Simulation summary

[DFT (r2SCAN)] CaCr2O4 (Pnma): volume per atom = 10.2 Å³ per atom; vs observed: volume = 10.23 Å³/atom (diffraction)
[HSE06+D3] CsGaAl2As2Te2 (P42/mmc): volume per atom = 27.9 Å³ per atom
[DFT (r2SCAN)] BeZnMg2Te4 (I-4): volume per atom = 29.4 Å³ per atom
[r2SCAN0] TiIn7Sc7PbF48 (P1): volume per atom = 15.8 Å³ per atom
[DFT (r2SCAN)] barium bismuth oxide (R-3): volume per atom = 18.1 Å³ per atom; vs observed: BaBiO3 (C2/m): volume = 16.42 Å³/atom (diffraction)
[DFT (r2SCAN)] ZnPdLa (Pnma): volume per atom = 21.5 Å³ per atom
[HSE06+D3] CdAg2SiTe3S (Cm): volume per atom = 27.5 Å³ per atom
[DFT (r2SCAN)] CoVGe (Pnma): volume per atom = 13.0 Å³ per atom
[DFT (r2SCAN)] BaAc2ThGeS3 (P4/mmm): volume per atom = 29.4 Å³ per atom
[DFT (PBEsol)] Ti2ReN4 (P4/nmm): volume per atom = 10.2 Å³ per atom
[DFT (r2SCAN)] Pt3Pb2 (Pnma): volume per atom = 20.1 Å³ per atom
[r2SCAN+U] Mo32O47 (C2): volume per atom = 12.1 Å³ per atom